Calculated properties

- NaSbSeTe(11-20) slab (R3m, No. 160), 10.6 Å film: DFT-PBEsol average nearest-neighbour interatomic distance 2.799 Å, height difference between the highest and lowest nuclei in the film 8.575 Å, shortest interatomic distance 2.615 Å
- YIn2AlO6 (R3, No. 146), neutral In_Y defect, 40-atom cell, from the pure elements: DFT-PBEsol E_form 4.88 eV
- CdNiSe2(11-20) slab (R3m, No. 160), 8.2 Å film: DFT-PBEsol work function Φ 5.10 eV
- palladium: DFT-PBEsol V/N 14.6 Å³ per atom [observed: volume 14.75 Å³/atom (diffraction)]
- germanium(IV) sulfide-II, neutral V_Ge defect, 30-atom cell, Ge-rich: PET-MAD-S 1.6+D3(BJ) (machine-learned potential) E_form 2.97 eV
- ordered Sc0.5Al0.5N (P4/mmm, No. 123): DFT-r2SCAN highest phonon frequency at q = 0 for the cell used in the calculation 651.6 cm⁻¹, ScN–AlN mixing energy (Fm-3m endmembers as reference) 208.7 meV atom⁻¹
- ScCdInC2 (P-4m2, No. 115): GW (G0W0@PBE) calculated energy gap 0.58 eV
- ZrTiO4, (100) film, about 8 Å thick, with S for the outermost O: PBE+U ionization potential 7.20 eV
- YIn2Cu3O6 (C2/m, No. 12): DFT-PBEsol formation enthalpy -1.57 eV atom⁻¹
- Li5In4 (P-3m1, No. 164), Pb_In defect (next to 3 In and 11 Li), 1 in 16: r2SCAN+rVV10 D(E) averaged from about 0.4 eV below to about 0.4 eV above EF 0.151 states/eV per atom
- GeSb2Se2Te2 (R-3m, No. 166): r2SCAN+SOC (remark: doubtful) D(E) averaged from about 0.2 eV below to about 0.2 eV above EF 0.126 states/eV per atom
- AlSnN2Br (I-4m2): DFT-PBEsol elastic stiffness c33 251.1 GPa, elastic stiffness c44 60.30 GPa, Poisson's ratio from the Hill-averaged bulk and shear moduli 0.278, longitudinal sound velocity vl (polycrystalline) 6.114 km s⁻¹, shear sound speed (polycrystalline) 3.391 km s⁻¹, Debye temperature from elastic constants 451.2 K
- HfZr2TiS6O2 (C2): DFT-PBEsol directionally averaged hole effective mass (harmonic mean) 0.707 m_e
- ordered Sn0.5Ge0.5(10-10) slab (P63mc, No. 186), 3.7 Å film, hydrogen-capped: DFT-r2SCAN E_vac − E_CBM 3.40 eV
- In2AlP3(100) slab (I-4m2, No. 119), 8.1 Å film: PW91 ionization potential 5.22 eV
- TiSnSe4 (P-3m1), Bi substituting for Se (next to 3 Sn), 6.25% Bi: DFT (LDA) D(E) averaged from about 0.4 eV below to about 0.4 eV above EF 0.353 states/eV per atom